DFT results

As measured, unstrained ZnS (cubic, F-43m) has a density of 4.08 g/cm³. With DFT-PBEsol, we obtain for zincblende ZnS (+0.8% biaxial strain in the (001) plane) a volumetric mass density of 4.180 g/cm3, an average nearest-neighbor distance of 2.325 Å, a distance from sulfur to the closest atom in its first coordination shell of 2.325 Å, a distance from S to its farthest first-shell neighbor of 2.325 Å and a perpendicular strain ε_⊥ along the (001) normal of -0.974 %.

With DFT-PBE, we obtain for trigonal VNb₂CN₂ (P3̄m1) a volumetric mass density of 7.421 g/cm3, an average nearest-neighbor distance of 2.151 Å, a unit cell dimension a of 3.085 Å, a cell length c of 7.515 Å and a mean V-site bond distance (CN = 6) of 2.114 Å.

Calculations on orthorhombic InB₂Sb₃ (Fmm2) with r2SCAN+rVV10 yield a volumetric mass density of 5.385 g/cm3, an average nearest-neighbor distance of 2.238 Å, a unit cell dimension a of 7.330 Å, a b of 12.19 Å, a cell length c of 6.926 Å and a mean Sb-site bond distance (CN = 2) of 2.163 Å.

Calculations on tetragonal Cd₂HgSe₃ (I4̄m2) with DFT-PBEsol yield a volumetric mass density of 6.431 g/cm3, an average nearest-neighbor distance of 2.642 Å, a unit cell dimension a of 4.327 Å, a cell length c of 18.27 Å and a mean Hg-site bond distance (CN = 4) of 2.658 Å.

Calculations on orthorhombic Hf₂CoPt₃Si₄ (C222) with DFT-PBEsol yield a volumetric mass density of 12.30 g/cm3, an average nearest-neighbor distance of 2.430 Å, a unit cell dimension a of 5.470 Å, a b of 10.06 Å, a cell length c of 5.465 Å and a mean Pt-site bond distance (CN = 4) of 2.415 Å.

With DFT-PBEsol, we obtain for tetragonal Ti₃Ta₂Rh₄Cu (P4mm) a volumetric mass density of 11.09 g/cm3, an average nearest-neighbor distance of 2.675 Å, a unit cell dimension a of 2.883 Å, a cell length c of 17.66 Å and an average Rh-site bond length (first coordination sphere) of 2.814 Å.

Experiment gives SnO2 (Pbcn) a = 4.714, b = 5.727, c = 5.214 Å (powder, X-ray diffraction, on the paper's own axes). Experiment gives SnO2 (P42/mnm) a density of 6.99 g/cm³. Calculations on α-PbO2-type SnO2 (Pbcn) with DFT-PBEsol yield a volumetric mass density of 7.027 g/cm3, a unit cell dimension a of 4.735 Å and a b of 5.742 Å.

Calculations on orthorhombic MoCoSiGe (Pmm2) with DFT-PBE yield a volumetric mass density of 7.986 g/cm3, an average nearest-neighbor distance of 2.505 Å, a unit cell dimension a of 3.084 Å, a b of 4.183 Å, a cell length c of 12.36 Å and a mean Co-site bond distance (CN = 14) of 2.738 Å.

In experiments on Au (Fm-3m), the density is 19.32 g/cm³ (fcc, 273 K) and a = 4.078 Å (fcc). Calculations on Au with DFT-PBE yield a volumetric mass density of 18.01 g/cm3 and a unit cell dimension a of 4.172 Å.

With r2SCAN+D3(BJ), we obtain for Nb2SSe2Te (P3m1) (P3m1 order with 19% unlike pairs) a volumetric mass density of 6.163 g/cm3, an average nearest-neighbor distance of 2.587 Å, a unit cell dimension a of 3.478 Å and a cell length c of 25.89 Å.

In experiments on unstrained K2ReBr6 (J1_1 type, Fm-3m), the density is 4.4 g/cm³ (X-ray density). Calculations on antifluorite K2ReBr6 (Fm-3m) (+2.4% biaxial strain in the (001) plane) with DFT-r2SCAN (remark: not the ground state) yield a volumetric mass density of 4.237 g/cm3, an average nearest-neighbor distance of 2.782 Å, a distance from bromine to the closest atom in its first coordination shell of 2.514 Å, a distance from Br to its farthest first-shell neighbor of 2.527 Å and a perpendicular strain ε_⊥ along the (001) normal of -2.613 %.

With PBE+D3(BJ), we obtain for Hf3S4Se2 (P3m1) a volumetric mass density of 6.764 g/cm3, an average nearest-neighbor distance of 2.565 Å, a unit cell dimension a of 3.637 Å and a cell length c of 17.60 Å.

In the lab, HgS (phase not stated) shows a density of 8.1 g/cm³. With DFT-PBE, we obtain for HgS (P63mc) a volumetric mass density of 7.143 g/cm3, an average nearest-neighbor distance of 2.598 Å, a unit cell dimension a of 4.245 Å, a cell length c of 20.80 Å and a mean Hg-site bond distance (CN = 4) of 2.599 Å.

Experimentally, unstrained RuSi (cubic, T^4, P213) has a density of 8.3 g/cm³. With DFT-PBE, we obtain for FeSi-type RuSi (+0.75% uniaxial strain along [001]) a volumetric mass density of 8.041 g/cm3, an average nearest-neighbor distance of 2.401 Å, a distance from ruthenium to the closest atom in its first coordination shell of 2.401 Å, a distance from Ru to its farthest first-shell neighbor of 2.908 Å and an avg. transverse strain ε_T of -0.266 %.

With DFT-PBEsol, we obtain for monoclinic RhCoCu₄Al₆ (P2/m) a volumetric mass density of 5.945 g/cm3, an average nearest-neighbor distance of 2.480 Å, a unit cell dimension a of 4.888 Å, a b of 4.703 Å, a cell length c of 7.024 Å and a conventional unit-cell parameter β of 91.31 deg.

Experimentally, Ir (Fm-3m) has a density of 22.4 g/cm³ (298 K, rounded value) and a = 3.84 Å (fcc, 298 K). Calculations on Ir with DFT-r2SCAN yield a volumetric mass density of 22.33 g/cm3, an average nearest-neighbor distance of 2.724 Å, a unit cell dimension a of 3.852 Å and a mean Ir-site bond distance (CN = 12) of 2.724 Å.

With DFT-PBEsol, we obtain for monoclinic ordered Hf₀.₅Zr₀.₅Si₂ (P2/c) a volumetric mass density of 6.620 g/cm3, an average nearest-neighbor distance of 2.629 Å, a unit cell dimension a of 4.961 Å, a b of 8.900 Å, a cell length c of 4.962 Å and a conventional unit-cell parameter β of 119.0 deg.

With DFT-PBE, we obtain for Zr3TiN2 (Pm) a volumetric mass density of 6.372 g/cm3 and an average nearest-neighbor distance of 2.189 Å.

With DFT-PBEsol, we obtain for monoclinic RuPd₂NiGe₄ (Pm) a volumetric mass density of 9.304 g/cm3, an average nearest-neighbor distance of 2.434 Å, a unit cell dimension a of 5.737 Å, a b of 3.252 Å, a cell length c of 6.343 Å and a conventional unit-cell parameter β of 90.35 deg.

With DFT-r2SCAN, we obtain for monoclinic WVCN (P2/m) a volumetric mass density of 11.41 g/cm3, an average nearest-neighbor distance of 2.109 Å, a unit cell dimension a of 4.936 Å, a b of 2.863 Å, a cell length c of 5.372 Å and a conventional unit-cell parameter β of 90.04 deg.

As measured, ScSb (Fm-3m) has a = 5.852 Å (NaCl type). Calculations on rocksalt ScSb with DFT-PBEsol yield a volumetric mass density of 5.650 g/cm3, an average nearest-neighbor distance of 2.904 Å, a unit cell dimension a of 5.809 Å and a mean Sc-site bond distance (CN = 6) of 2.904 Å.

Calculations on orthorhombic ordered In₀.₅Ga₀.₅As (Aem2) with DFT-r2SCAN yield a volumetric mass density of 5.450 g/cm3, an average nearest-neighbor distance of 2.500 Å, a unit cell dimension a of 8.348 Å, a b of 8.325 Å and a cell length c of 11.73 Å.

Calculations on monoclinic InGaTe₃ (C2/m) with DFT-r2SCAN yield a volumetric mass density of 5.903 g/cm3, an average nearest-neighbor distance of 2.782 Å, a unit cell dimension a of 18.34 Å, a b of 4.302 Å, a cell length c of 8.320 Å and a conventional unit-cell parameter β of 103.5 deg.

Calculations on rhombohedral AgFeOTe (R3m) with DFT-PBE (remark: not the ground state) yield a volumetric mass density of 6.490 g/cm3, an average nearest-neighbor distance of 2.453 Å, a unit cell dimension a of 3.209 Å, a cell length c of 26.45 Å and a mean Te-site bond distance (CN = 15) of 3.599 Å.